Simulation summary

Within PET-OMat-S (machine-learned potential), AgCu2Ge (#225) is found to have a mean atomic volume of 14.6 Å³/atom.

Within MEAM (force field), TiAl (#123) (3 + 3 superlattice) is found to have a mean atomic volume of 16.9 Å³/atom.

Within LDA, Y2ScInN4 (#166) is found to have a mean atomic volume of 12.7 Å³/atom.

Within vdW-DF-C09, MoP (#187) (at 2 GPa) is found to have a mean atomic volume of 14.2 Å³/atom. When MoP (P-6m2) at ambient pressure is measured, the volume is 14.35 Å³/atom (diffraction).